Calculated properties

- tetragonal MoZn₂Al in P4/mmm, +1.5% shear, axes [100] and [001]: r2SCAN+rVV10 density of states within about 0.2 eV of the Fermi energy 0.545 states/eV per atom, average electron speed at the Fermi level 3.828 10⁵ m/s, strain-induced change in total energy 1.136 meV per atom, shear stress 1.706 GPa
- body-centered cubic Li: PBEsol electron-phonon resistivity at 300 K 11.1 uOhm cm; vs measured: resistivity 9.47 μΩ cm (298 K)
- trigonal Cd₅HgSe₄Te₂ in P3m1: SevenNet-0 (machine-learned potential) (remark: without LO-TO splitting) ω_max(Γ) 172 1/cm
- Cu2Ni in Cmcm: HSE06 volume per atom 11.4 Å³/atom
- tetragonal Nb₂Si in I4/mcm: r²SCAN volume per atom 16.3 Å³/atom
- hexagonal SnZnSe₂ in P6₃mc: r2SCAN+rVV10 theoretical density 5.386 g cm⁻³, avg. NN distance rNN 2.542 angstrom, a-axis lattice constant 3.978 angstrom, c lattice constant 15.39 angstrom, average distance from the Se site to its first coordination shell 2.591 angstrom
- CdAs2 in I4122: HSE06 theoretical band gap Eg 0.97 eV; vs measured: band gap 1.0 eV (approximate value, crystalline)
- wurtzite MgTe in P6₃mc, (0001)-plane biaxial strain: +3%: LDA volume per atom 33.9 Å³/atom; vs measured: unstrained MgTe (P63mc): volume 33.00 Å³/atom (diffraction)
- tetragonal Au₂AgNiIn₂ in P4̄m2: PBEsol+DMFT max. long-lived d moment (PM state) 0.363 Bohr magnetons, largest instantaneous d-shell magnetic moment 1.019 Bohr magnetons, ratio of the quasiparticle effective mass to the band mass 1.723
- EuFeCoP2 in I-4m2: PBEsol (remark: without LO-TO splitting) ω_max(Γ) 418 1/cm
- cubic TiIr₂In in Fm3̄m: GAM ΔEf -0.44 eV/atom
- monoclinic InAl₂GaBAs₅ in Cm, (001)-plane biaxial strain: +1%: r²SCAN (remark: without LO-TO splitting) ω_max(Γ) 581 1/cm